First-principles data

MACE-MPA-0 (machine-learned potential) gives hafnium nickel silicide (Hf₃NiSi₄) (#6) a shear modulus (Hill average) of 57.61 GPa and a Young's modulus (Hill average) of 152.6 GPa.

rev-vdW-DF2 predicts that boron monophosphide (#194) (remark: doubtful) has a shear modulus (Hill average) of 47.84 GPa, a Young's modulus (Hill average) of 117.3 GPa, an elastic constant C11 of 400.8 GPa, an elastic constant C12 of 110.9 GPa, an elastic constant C13 of -0.64 GPa and an elastic constant C33 of 29.24 GPa. Experiment gives BP (F-43m) a shear modulus of 136 GPa and a Young's modulus of 362 GPa (polycrystal, nanoindentation).